Computed values

Calculations on trigonal ordered Hf0.5Zr1.5CAs in P3m1 with MACE-MPA-0 (machine-learned potential) (remark: without LO-TO splitting) yield a highest zone-center phonon of 419 cm⁻¹.
With SevenNet-l3i5 (machine-learned potential), we obtain for rhombohedral ordered Cd0.2Hg0.8Se0.2Te0.8 in R3m ((11-20) biaxial strain, ε = +1.5%) (remark: without LO-TO splitting) a highest zone-center phonon of 161 cm⁻¹.
With DFT-PBEsol, we obtain for trigonal Ge1 Hg1 Se1 in P3m1 (remark: without LO-TO splitting) a highest zone-center phonon of 177 cm⁻¹.
Calculations on RbCeS2 in R-3m with BEEF-vdW (remark: without LO-TO splitting) yield a highest zone-center phonon of 238 cm⁻¹.
Calculations on MgZn3O4 in P-43m with DFT (r2SCAN) (remark: without LO-TO splitting) yield a highest zone-center phonon of 548 cm⁻¹.
Calculations on AlB2-type NbB2 (under +2.4% shear between [11-20] and [0001]) with DFT (r2SCAN) (remark: without LO-TO splitting) yield a highest zone-center phonon of 797 cm⁻¹.
With HISS, we obtain for tetragonal ordered FrNaTe0.75Se0.25 in I4mm (+1% uniaxial strain parallel to [110]) (remark: without LO-TO splitting) a highest zone-center phonon of 185 cm⁻¹.
As measured, unstrained V2O5 (P21/m) has a highest zone-centre phonon of 1017 cm⁻¹ (powder, Raman spectroscopy). With PET-OMAD-S+D3(BJ) (machine-learned potential), we obtain for β-V2O5 in P21/m ((001) biaxial strain, ε = +1.2%) (remark: without LO-TO splitting) a highest zone-center phonon of 1074 cm⁻¹.
Measurements on BN (P63/mmc) find a highest zone-centre phonon of 1366 cm⁻¹ (hexagonal, AA' stacking, Raman spectroscopy). With r2SCAN+rVV10, we obtain for hexagonal BN (remark: without LO-TO splitting) a highest zone-center phonon of 1362 cm⁻¹.
Calculations on K5H4Cl in Immm (on the lattice of Rb5H4Cl) with DFT (r2SCAN) (remark: without LO-TO splitting) yield a highest zone-center phonon of 634 cm⁻¹.
Calculations on LiNbO3-type ZnSnO3 (uniaxial strain ∥ [0001]: +2.25%, transverse dimensions constant) with DFT-PBEsol (remark: without LO-TO splitting) yield a highest zone-center phonon of 647 cm⁻¹.
Calculations on cubic In1 O6 Ru1 Sr2 in Fm-3m with DFT (r2SCAN) (remark: not the ground state; without LO-TO splitting) yield a highest zone-center phonon of 829 cm⁻¹.
With DFT-PBEsol, we obtain for trigonal Cs1 Ir1 S2 in P-3m1 (remark: without LO-TO splitting) a highest zone-center phonon of 340 cm⁻¹.
With hybrid DFT (HSE06), we obtain for AgZnVO4 in I-4 (+1.6% biaxial strain in the (100) plane) (remark: without LO-TO splitting) a highest zone-center phonon of 887 cm⁻¹.
In experiments on unstrained CuInS2 (I-42d), the highest zone-centre phonon is 328 cm⁻¹ (infrared spectroscopy). Calculations on CuAu-type CuInS2 ((100) biaxial strain, ε = +2%) with DFT (r2SCAN) (remark: without LO-TO splitting) yield a highest zone-center phonon of 296 cm⁻¹.
Calculations on monoclinic ordered Mg0.25Cd0.25Hg0.5S in Pm with PBEsol+D3(BJ) (remark: without LO-TO splitting) yield a highest zone-center phonon of 368 cm⁻¹.
With DFT-PBEsol, we obtain for Ga2AsSb in Cm (+3% uniaxial strain along [100], other dimensions held) (remark: without LO-TO splitting) a highest zone-center phonon of 240 cm⁻¹.
Calculations on trigonal Cu1 Ga2 Rh3 in P-3m1 with PET-OMat-S (machine-learned potential) (remark: without LO-TO splitting) yield a highest zone-center phonon of 228 cm⁻¹.
With hybrid DFT (HSE06), we obtain for cubic Ba1 Na1 O6 Sc1 W1 in F-43m (remark: without LO-TO splitting) a highest zone-center phonon of 899 cm⁻¹.
With DFT (r2SCAN), we obtain for ilmenite-type CaSnO3 (remark: without LO-TO splitting) a highest zone-center phonon of 623 cm⁻¹.
Calculations on InGa4As2Sb3 in R3m with DFT (r2SCAN) (remark: without LO-TO splitting) yield a highest zone-center phonon of 255 cm⁻¹.
With hybrid DFT (HSE06), we obtain for orthorhombic Au3 Ba2 Ga1 in Pmm2 (remark: without LO-TO splitting) a highest zone-center phonon of 169 cm⁻¹.
With PET-OMat-S (machine-learned potential), we obtain for tetragonal Cu1 Ge3 Sr1 in I4mm (remark: without LO-TO splitting) a highest zone-center phonon of 204 cm⁻¹.
Calculations on triclinic B1 F4 H3 O1 in P-1 (under 6 GPa pressure) with PET-OMAD-S+D3(BJ) (machine-learned potential) (remark: without LO-TO splitting) yield a highest zone-center phonon of 3136 cm⁻¹.